Computed values

We ran DFT-r2SCAN on cubic VAu₃ [Pm3̄m] (noncollinear tetrahedral spin configuration) and found that its electronic density of states near the Fermi level (within about 0.4 eV) is 0.769 states/eV per atom, its largest atomic spin magnetic moment is 2.609 μB and its ΔE vs. the state converged from a ferromagnetic initial guess is 96.50 meV per V atom. We ran DFT-r2SCAN on trigonal Cd₂Mg₄S₅Se [P3m1] and found that its volume is 24.1 Å³/atom. When trigonal Ni₇PtSn₈ [P3̄m1] (uniaxially strained by -0.75% along [11̄00]) is calculated with DFT-HSE06, the theoretical band-gap energy is 0.00 eV. When orthorhombic Cs₄Ag₂AsSb [Amm2] is calculated with DFT-HSE06, the theoretical minimum direct band gap is 1.633 eV and the directionally averaged hole effective mass (harmonic mean) is 1.344 mₑ. When Cu2O [Pn-3m] (+2.25% shear strain between [110] and [001]) is calculated with DFT-HSE06, the electron effective mass is 0.84 mₑ. As measured, unstrained Cu2O (cuprite, Pn-3m) has an electron mass of 0.99 m_e. When hexagonal GdPdGa [P6̄2m] is calculated with DFT-PBEsol, the volume is 19.4 Å³/atom. When tetragonal Fe₇InCN [P4/nmm] is calculated with HISS, the theoretical band-gap energy is 0.00 eV. When monoclinic SnHf₂SSe₅ [Cm] is calculated with rev-vdW-DF2, the theoretical band-gap energy is 0.25 eV.